At the DFT-PBE level, the manganese copper cobalt germanide Mn₂CuCoGe₂ (#187) (+1.6% uniaxial strain along [1-100]) shows a volume of 12.9 Å³/atom.

According to DFT-PBE, SnSiGe₂ (#115) has a volume of 25.7 Å³/atom.

At the DFT-PBEsol level, NbZrCN (#123) shows a volume of 11.4 Å³/atom.

According to DFT-r2SCAN, WNbC2 (P4/mmm) has a volume of 10.9 Å³/atom.

According to GFN1-xTB (tight binding), gamma-trisilicon tetranitride (+1% biaxial strain in the (001) plane) has a volume of 9.1 Å³/atom. In experiments on unstrained Si3N4 (P63/m), the volume is 10.40 Å³/atom (295 K, diffraction).

At the DFT-PBE level, SiO2 (Cm) shows a volume of 19.3 Å³/atom. In the lab, it shows a volume of 18.43 Å³/atom (298 K, diffraction).

According to DFT-PBEsol, the indium gallium nitride In₃GaN₄ (#7) has a volume of 14.3 Å³/atom.

At the AM05 level, Sr2NbZrS2O4 (I4/m) shows a volume of 16.5 Å³/atom.

According to PET-OMAD-S (machine-learned potential), SbGaAl₂N₄ (#111) has a volume of 12.6 Å³/atom.

At the PET-OMat-S (machine-learned potential) level, Cs2PbSnI6 (P4/m) (-2.4% biaxial strain in the (001) plane) shows a volume of 48.0 Å³/atom.

At the MACE-MPA-0+D3(BJ) (machine-learned potential) level, GaAlBN3 (Cm) shows a volume of 9.2 Å³/atom.

At the optB88-vdW level, ZnHgS2 (P3m1) shows a volume of 23.8 Å³/atom.

At the MACE-MPA-0 (machine-learned potential) level, Hf3Nb3C4 (P3m1) (at 7.5 GPa) shows a volume of 13.8 Å³/atom.

According to SevenNet-l3i5+D3(BJ) (machine-learned potential), SnZrSSe₃ (#156) (+1.2% biaxial strain in the (0001) plane) has a volume of 25.0 Å³/atom.

At the PET-OMat-S (machine-learned potential) level, In₅PAs₄ (#119) shows a volume of 29.0 Å³/atom.

At the DFT-PBE level, FeCoPtNi5 (P4/mmm) shows a volume of 11.7 Å³/atom.